First-principles data

| compound | space group | system | functional | remark | result | measured |
|---|---|---|---|---|---|---|
| lithium scandate (LiScO$_2$) | C2/c | at the lattice parameters of LiAuO$_2$ | DFT (PBEsol) | - | ⟨d$_{NN}$⟩ 1.902 Å; mean bond length between the Sc site and its 4 nearest neighbours 2.108 Å | - |
| cubic strontium titanate | - | +1.5% biaxial (001) strain at constant perpendicular cell length | rigid-ion Morse (force field) | - | strain energy per atom 6.120 meV atom⁻¹; average in-plane stress (tensile positive) 5.195 GPa | - |
| Ge$_2$SeTe | - | two-dimensional structure, ΔL/L$_0$ = +2% along the in-plane direction orthogonal to a shortest lattice vector, other dimensions clamped | rev-vdW-DF2 | - | ionization energy 4.55 eV | - |
| Ir$_2$GeSi | Pmn2$_1$ | -2% strain applied along the [100] axis | DFT (PBEsol) | - | calculated energy gap 0.00 eV | - |
| NbTa$_3$C$_4$ | Pm$\bar{3}$m | - | AM05 | - | cell volume per atom 10.9 Å³/atom | - |
| TiTaN$_2$ | P$\bar{6}$ | - | PW91 | - | cell volume per atom 11.1 Å³/atom | - |
| SnMg$_2$SiO$_6$ | R3 | under biaxial strain of +1.5% in the (0001) plane | rigid-ion Morse (force field) | - | strain energy per atom 5.929 meV atom⁻¹; average in-plane stress (tensile positive) 6.008 GPa | - |
| Pd$_4$PtCo$_4$Fe$_3$ | Pmm2 | under biaxial strain of -1.5% in the (010) plane | EAM (force field) | - | cell volume per atom 12.7 Å³/atom | - |
| A-type Y2O3 | P-3m1 | - | hybrid DFT (HSE06) | - | calculated energy gap 5.79 eV | Y2O3 (Ia-3): band gap 5.8 eV |
| BaSrIn4Bi4 | P-3m1 | - | PET-OMat-S (machine-learned potential) | - | elastic stiffness c44 14.25 GPa | - |
| Li5AsO | F-43m | - | DFT (PBEsol) | - | lowest zone-centre optic mode frequency (negative when imaginary) -165.8 cm-1 | - |
| TiSiN | I41md | +1.6% biaxial strain in the (001) plane | MACE-MPA-0 (machine-learned potential) | - | strain energy per atom 2.949 meV atom⁻¹; average in-plane stress (tensile positive) 2.400 GPa | - |
| Nb$_4$AsP$_3$ | C2 | under biaxial strain of +1.6% in the (001) plane | SevenNet-0 (machine-learned potential) | - | cell volume per atom 17.0 Å³/atom | - |
| α-GeTe | R3m | +0.75% biaxial strain in the (0001) plane | DFT (LDA) | without LO-TO splitting | highest optical phonon frequency at Γ 114 cm-1 | unstrained GeTe (rhombohedral ferroelectric, R3m): highest zone-centre phonon 127 cm⁻¹ (Raman scattering) |
| L12 Pt$_3$Ti | Pm$\bar{3}$m | under biaxial strain of +1.2% in the (001) plane | AM05 | doubtful: the differences between the cells may be largely numerical noise or rounding; without LO-TO splitting | highest optical phonon frequency at Γ 193 cm-1 | - |
| Li2CuO2 | C2/c | - | PBE+D3(BJ) | - | electronic density of states near the Fermi level (within about 0.4 eV) 0.174 states/eV per atom; spin polarization near the Fermi level -69.06 %; max. atomic spin moment m$_s$ 0.595 μ_B | Li2CuO2 (Immm): ordered moment 0.96 μB (for Cu, with the whole moment ascribed to copper, at 1.5 K, by neutron diffraction, on a powder) |